First-principles data

Calculations on fluorite TiO2 [No. 225] (at 7.5 GPa) with GFN1-xTB (tight binding) yield an average volume per atom of 8.6 Å^3/atom. In experiments on TiO2 (P42/mnm) at ambient pressure, the volume is 10.39 Å³/atom (300 K, diffraction).
With PBEsol, we obtain for orthorhombic Cs2MnS2 [No. 72] (+0.75% uniaxial strain along [001]) an average volume per atom of 31.8 Å^3/atom. In the lab, unstrained Cs2MnS2 (Ibam) shows a volume of 33.54 Å³/atom (diffraction).
Calculations on rhombohedral Fe6Au13Al7 [No. 148] with PBE yield an average volume per atom of 16.0 Å^3/atom.
With PBEsol, we obtain for Bi2InGaO6 [P-6m2] an average volume per atom of 14.4 Å^3/atom.
Calculations on AuAgZn2 [Fm-3m] with r2SCAN yield an average volume per atom of 15.5 Å^3/atom. Experimentally, AuAgZn2 (Fm-3m) has a volume of 15.60 Å³/atom (diffraction).
With PBE, we obtain for wurtzite AlN [P63mc] (+2.4% uniaxial strain along [11-20]) an average volume per atom of 10.8 Å^3/atom. When unstrained AlN (P63mc) is measured, the volume is 10.43 Å³/atom (diffraction).
With GFN1-xTB (tight binding), we obtain for zinc-blende SiGe [F-43m] (at 4 GPa) an average volume per atom of 22.1 Å^3/atom.
With r2SCAN, we obtain for cubic K2SeBr6 [No. 225] an average volume per atom of 32.1 Å^3/atom. When it is measured, the volume is 30.91 Å³/atom (diffraction).
With PET-OMat-S (machine-learned potential), we obtain for trigonal Ga5AlN6 [No. 157] (-2% uniaxial strain along [11-20]) an average volume per atom of 11.4 Å^3/atom.
Calculations on orthorhombic LiMg14Sn [No. 38] with SevenNet-0 (machine-learned potential) yield an average volume per atom of 22.6 Å^3/atom.
With PBEsol, we obtain for monoclinic GaAl3O6 [No. 8] an average volume per atom of 9.7 Å^3/atom.
With SevenNet-l3i5 (machine-learned potential), we obtain for orthorhombic MnFe2Pd4Co5 [No. 25] an average volume per atom of 12.8 Å^3/atom.
Calculations on orthorhombic Ge2SbS2I3 [No. 63] with rev-vdW-DF2 yield an average volume per atom of 28.2 Å^3/atom.
With PET-OMAD-S (machine-learned potential), we obtain for rhombohedral Cd6Se5Te [No. 146] an average volume per atom of 29.1 Å^3/atom.
Calculations on LaIrGe3 [I4mm] with r2SCAN yield an average volume per atom of 20.0 Å^3/atom.
Calculations on cubic AlCNi3 [No. 221] with r2SCAN yield an average volume per atom of 10.5 Å^3/atom.
Calculations on Zn4GeSi3Sb8 [P-4] with MACE-MPA-0+D3(BJ) (machine-learned potential) yield an average volume per atom of 27.5 Å^3/atom.
With r2SCAN, we obtain for monoclinic Sn2Ge3SSe4 [No. 8] (-1% biaxial strain in the (001) plane) an average volume per atom of 24.7 Å^3/atom.
Calculations on orthorhombic GaAlNAs [No. 25] with PBE yield an average volume per atom of 16.6 Å^3/atom.
With PBE, we obtain for VPtPd12Al12 [R-3] an average volume per atom of 14.8 Å^3/atom.
Calculations on theta-Al2O3 with PBEsol yield an average volume per atom of 9.4 Å^3/atom. Experiment gives it a volume of 9.37 Å³/atom (diffraction).
Calculations on β-Si3N4 with LDA yield an average volume per atom of 10.2 Å^3/atom. Experimentally, it has a volume of 10.42 Å³/atom (diffraction).
Calculations on monoclinic MgTi2P2Cl2 [No. 8] with PBE yield an average volume per atom of 20.1 Å^3/atom.
With MEAM (force field), we obtain for tetragonal Fe3Co3Ni4 [No. 99] an average volume per atom of 11.3 Å^3/atom.